CaCdSn$_{2}$O$_{6}$ [Imm2], on the lattice of CaMgSn2O6 by HSEsol+SOC => calculated band gap 3.42 eV
LiInF$_{4}$ [Cmmm] by HSE12 => calculated band gap 7.16 eV
Ti$_{6}$N [P$\bar{3}$1m] by HSE12s => calculated band gap 0.00 eV
BaIn2O4 [Fd-3m], at 1.5 GPa by mTASK => calculated band gap 3.52 eV; vs experimental value: BaIn2O4 (monoclinic, P21/c) at ambient pressure: band gap = 2.8 eV (powder, diffuse reflectance)
BaSrV2O7 [C2] by HSE06 => calculated band gap 4.93 eV
Cu$_{2}$HgSiS$_{4}$ [Pc], +3% shear strain between [001] and [010] by optB88-vdW => calculated band gap 0.67 eV
LaAuS$_{2}$ [Pnnm] by HSE06 => calculated band gap 2.42 eV
AgLi2LaP2 [P-3m1] by SCAN0 => calculated band gap 1.68 eV
Tl$_{3}$CO$_{3}$F [P6$_{3}$/m] by HSE06 => calculated band gap 3.64 eV
BaCdO2 [Pnma] by HISS => calculated band gap 2.95 eV
Nb$_{2}$GaP [R$\bar{3}$m], on the lattice of Zr2GaP by HSE06 => calculated band gap 0.00 eV
AgLaSn [P6$_{3}$/mmc] by HSE06 => calculated band gap 0.00 eV
ZrTiMoPd [F$\bar{4}$3m] by r2SCAN+D3(BJ)-ATM => calculated band gap 0.00 eV
WHfVO$_{6}$ [P2] by HSE06 (remark: doubtful) => calculated band gap 1.90 eV
Cs$_{4}$RbCuO$_{2}$Te [P4/mmm], +3.38% shear strain between [110] and [001] by GW (G₀W₀@r2SCAN) => calculated band gap 1.71 eV
CsCl-type ScAg by WC => calculated band gap 0.00 eV
NbMo4Si [Amm2] by HISS => calculated band gap 0.00 eV
Hf$_{6}$Al$_{3}$CN$_{2}$ [C2/m] by PBEsol => calculated band gap 0.00 eV
Zr4SiGe [I422] by r2SCAN => calculated band gap 0.00 eV
Ti$_{2}$Pt$_{2}$GeSi [R3m], -3% biaxial strain in the (0001) plane, other dimensions held by HSE06 => calculated band gap 1.64 eV
HfPdCuGa [F-43m] by HSE06 => calculated band gap 0.00 eV
CaPtAs2O8 [C2/m] by PBE0 => calculated band gap 4.09 eV
ordered In0.25Ga0.25Al0.5N [R-3m], pressure: 10 GPa by LDA => calculated band gap 2.21 eV
YAu$_{2}$In [I4/mmm] by r2SCAN => calculated band gap 0.00 eV